DFT results

## cubic MoNa2O4
HSE06@PBE results
computed smallest direct gap: 6.364 eV
lab value: optical gap = 4.57 eV (absorption edge from [F(R)hv]^2 plot, UV-Vis diffuse reflectance)

## NaCl-type BaO, at 2 GPa
PBE0@PBE results
computed smallest direct gap: 4.220 eV
lab value: BaO (NaCl type, Fm-3m) at ambient pressure: smallest direct gap = 3.98 eV (single crystal, 2 K, direct gap at X point)

## skutterudite IrSb3, uniaxial [111] strain of -1.6%
vdW-DF-cx results
remark: doubtful: the gap is so narrow that the bands may be crossed or inverted
computed smallest direct gap: 0.144 eV

## NbTaY2O8 (C2), uniaxial [010] strain of +1.5%
PBE results
computed smallest direct gap: 3.982 eV

## MgZnO2 (P3m1), +2% biaxial strain in the (11-20) plane
PBEsol results
computed smallest direct gap: 1.556 eV
lab value: MgZnO2 (alloy, P63mc): band gap = 4.5 eV (film)

## cinnabar-type HgSe, (0001) in-plane biaxial strain of +0.5%
PBE0@PBE results
computed smallest direct gap: 1.759 eV
lab value: unstrained HgSe (F-43m): band gap = 0.0 eV (zero-gap material)

## MoWS4, free-standing 2D crystal, in-plane uniaxial ε = +6%, ⊥ shortest lattice translation
PBE results
computed smallest direct gap: 1.535 eV

## NbLaO4 (P-4m2)
r2SCAN+D3(BJ)-ATM results
computed smallest direct gap: 2.418 eV
lab value: NbLaO4 (monoclinic fergusonite, C2/c): band gap = 4.35 eV (powder, UV-vis diffuse reflectance)

## Sn2PbCaO6 (Pmm2)
mBJ results
computed smallest direct gap: 3.874 eV

## Al2Ga4P3As3 (P3m1)
PBEsol0 results
computed smallest direct gap: 2.261 eV

## HfNCl (R-3m), (0001) in-plane biaxial strain of +2.4%
PBE+D3(BJ) results
computed smallest direct gap: 2.348 eV
lab value: unstrained HfNCl (R-3m): smallest direct gap = 4.0 eV (powder, optical spectroscopy)

## AlB2N2P (P3m1)
LDA results
remark: doubtful: the gap is so narrow that the bands may be crossed or inverted
computed smallest direct gap: 1.610 eV

## Bi2Na2O3Se (Imm2)
HSE06@PBE results
computed smallest direct gap: 2.389 eV

## SnGe3Se4 (Pm), -3.6% strain along [010], no Poisson relaxation
rev-vdW-DF2 results
computed smallest direct gap: 0.482 eV

## AlIn3N4 (C2/m), +2% strain along [010], no Poisson relaxation
HSE06@PBE results
computed smallest direct gap: 1.432 eV

## reidite (ZrSiO4), (001) in-plane biaxial strain of +1%
HSE06@PBE results
computed smallest direct gap: 6.321 eV

## calcite-type CdCO3, +4.5% biaxial (0001) strain at constant perpendicular cell length
rVV10 results
computed smallest direct gap: 2.700 eV

## Cd6S3SeTe2 (P3m1)
PBEsol results
remark: doubtful: the gap is so narrow that the bands may be crossed or inverted
computed smallest direct gap: 0.016 eV

## cubic Rb2S, at 2 GPa
GW (G0W0@PBE) results
computed smallest direct gap: 4.436 eV

## InGaP2 (P3m1)
PBEsol results
computed smallest direct gap: 0.607 eV
lab value: Ga0.5In0.5P (alloy, F-43m): band gap = 1.9 eV (298 K, direct, random alloy (disordered Ga/In))

## LaYAl2O6 (I-42m), -1.2% uniaxial strain along [110]
LDA results
computed smallest direct gap: 3.441 eV

## MgCdZnO3 (P3m1), +1.5% uniaxial strain along [1-100], other dimensions held
GLLB-SC results
computed smallest direct gap: 2.463 eV

## Cd8S7Se (P3m1), +4.5% uniaxial strain along [1-100]
LDA results
computed smallest direct gap: 0.431 eV

## RuZrN2 (R-3m), uniaxial [11-20] strain of +1.5%
HSE06@PBE results
computed smallest direct gap: 1.913 eV